First-principles data

formula & space group & case & method & remark & result & observed \\
\hline
zinc-blende Si$_{0.5}$Sn$_{0.5}$ & - & - & TASK & - & calculated direct band gap 1.661 eV & - \\
YIn2N3 & C2/c & - & r2SCAN & - & mean atomic volume 13 Å³/atom & - \\
BiAlO$_{3}$ & R3m & - & GLLB-SC & - & calculated band gap 5.0 eV & - \\
CdSnSeTe & Pmm2 & - & PET-OMat-S (machine-learned potential) & - & lowest optical phonon frequency at Γ (imaginary shown as negative) 40.55 1/cm & - \\
BaO2 & I4/mmm & on the lattice of SrO2 & MACE-MPA-0 (machine-learned potential) & - & G$_{H}$ 52.33 GPa; Young's modulus (Voigt–Reuss–Hill average) 141.2 GPa; elastic stiffness constant C$_{11}$ 256.8 GPa; elastic stiffness constant C$_{12}$ 179.0 GPa; elastic stiffness constant C$_{13}$ 70.90 GPa; elastic stiffness constant C$_{33}$ 265.0 GPa & - \\
zinc germanium nitride (ZnGeN$_{2}$) & P2$_{1}$/c & - & PET-OMat-S (machine-learned potential) & - & energy per atom referenced to the Pna21 structure 69.98 meV per atom & - \\
ordered ZnS$_{0.5}$Se$_{0.5}$ & R3m & - & PBEsol & without LO-TO splitting & maximum zone-center phonon frequency (no LO-TO splitting) 301 1/cm & - \\
ordered AlP$_{0.125}$As$_{0.875}$ & Pm & - & PET-OMAD-S (machine-learned potential) & without LO-TO splitting & maximum zone-center phonon frequency (no LO-TO splitting) 414 1/cm & - \\
Al$_{2}$Cu & I4/mmm & -1% uniaxial strain along [100] & PBE & - & mean atomic volume 15 Å³/atom & unstrained Al2Cu (I4/mcm): volume = 14.96 Å³/atom (diffraction) \\
hexagonal titanium diboride & - & - & MACE-MPA-0 (machine-learned potential) & - & lowest optical phonon frequency at Γ (imaginary shown as negative) 439.0 1/cm & - \\
LiBeBi & P63/mmc & - & LDA & - & calculated direct band gap 1.328 eV & - \\
rock-salt PbSe & Fm-3m & - & LDA & doubtful: the gap is so narrow that the bands may be crossed or inverted & calculated band gap 0.1 eV & band gap = 0.26 eV (rocksalt, direct) \\